Boltzmann equation in r2SCAN run on Y4Zr3O12 in P-1, temperature: 300 finished: BTE-calculated mean phonon thermal conductivity κph at 300 K using the r²SCAN functional = 6.31 W m⁻¹ K⁻¹, lattice thermal conductivity along the least conductive direction at 300 K (r2SCAN) = 5.30 W m⁻¹ K⁻¹, ratio of κL in the most conductive direction to that in the least conductive at 300 K (Boltzmann transport, r²SCAN) = 1.36, mean phonon Γ/ω at 300 K (r2SCAN BTE) = 2.10 %, Wigner coherence term as a fraction of the total lattice thermal conductivity at 300 K (r2SCAN, Boltzmann transport) = 9.24 %
r2SCAN with the coupling to phonons run on CsNb6S8 in P-6, hexagonal finished: electronic heat capacity coefficient γel (r2SCAN functional) = 7.10 mJ/(mol K²)
DFT (r2SCAN) run on AgCuNiO4 in P2/m, monoclinic finished: formation energy = -0.68 eV per atom
strained cells' stresses (r2SCAN+rVV10) run on SrPb4Se5 in I4/mmm, tetragonal, temperature: 600, bands: hse06, carriers: electrons, doping: 19 finished: longitudinal elastic modulus (AMSET input) = 92 GPa
r2SCAN+rVV10 run on (31-2) Sc4Se3S2 surface in C2/m, monoclinic finished: E_vac − EF = 3.45 eV
Boltzmann equation in the hybrid HSE06 run on Mg3VO4 in Pm-3m, cubic, temperature: 300 finished: average phonon linewidth-to-frequency ratio at 300 K from the Boltzmann transport equation with HSE06 = 0.73 %, off-diagonal fraction κOD/κL at 300 K from phonon Boltzmann transport at the HSE06 level = 1.37 %
DFT (r2SCAN) run on GdAsO in Imm2, orthorhombic finished: crystallographic density Dx = 7.20 g/cm³, E_compound − E_competing phases = -21 meV/atom, cohesive energy (E_coh) = 5.72 eV per atom, density of states at the Fermi level = 0.11 per eV per atom
r2SCAN+rVV10 run on Cu3Se4 in P-3m1, trigonal finished: spin polarization P of the electric current (P < 0 for minority spin) = 0.00 %, rms group velocity of electrons at the Fermi energy = 4.64 10⁵ m/s, minimum plasma energy ħω_p over all directions = 3.44 eV, bulk resistivity times mean free path, ρ0λ = 19.1 10⁻¹⁶ Ω m², ρλ along the best axis = 18.2 10⁻¹⁶ Ω m², ρλ along the worst axis = 19.6 10⁻¹⁶ Ω m²
r2SCAN+rVV10 run on (0001) LuMg2S3 surface in P-3m1, trigonal finished: specific surface energy = 0.81 J m⁻²
DFT (r2SCAN) run on Mg2RuH4 in Cmcm, orthorhombic finished: magnetization M = 0.00 Bohr magnetons per atom
Boltzmann equation in PET-MAD, on a structure that the potential relaxed and DFT didn't run on BiVO4 in Pbcn, orthorhombic, temperature: 300 finished: fractional contribution of the wave-like channel to κph at T = 300 K from the BTE using a machine-learning potential (MLP) = 37.12 %, 4-phonon scattering normalised by total scattering for heat-transporting modes at 300 K (phonon Boltzmann equation, MLFF) = 16.4 %, cutoff MFP giving half of the total lattice thermal conductivity at 300 K by the BTE with a machine-learned force field = 1.6 nm, lattice contribution to the a-axis thermal conductivity at 300 K (MLFF + BTE) = 1.73 W m⁻¹ K⁻¹, lattice thermal conductivity κb at 300 K from BTE calculations with an ML potential = 1.59 W m⁻¹ K⁻¹, lattice contribution to the c-axis thermal conductivity at 300 K from Boltzmann transport theory with a machine learning potential (MLP) = 0.89 W m⁻¹ K⁻¹ [lab value: BiVO4 (C2/c): thermal conductivity = 1.74 W/(m K) (polycrystal, 96% dense, 295 K, laser flash diffusivity with DSC heat capacity)]
DFT (r2SCAN) run on Nb2ON2F in Fmmm, orthorhombic finished: formation energy = -1.98 eV per atom
r2SCAN, of the electrons alone, at long wavelengths run on Y7Ac8ScO24 in P-1, triclinic finished: Δn = 0.036, index of refraction = 2.044
DFT (r2SCAN) run on KBa2CrNbReO9 in P3m1, trigonal finished: formation energy = -2.64 eV per atom
r2SCAN+rVV10 run on Be3N2 in P213, cubic finished: atomic volume = 6.8 Å³ per atom [lab value: Be3N2 (Ia-3): volume = 6.75 Å³/atom (diffraction)]
DFT (r2SCAN) run on Bi2O(SeO4)2 in P-1, (111) surface finished: ionization energy = 8.42 eV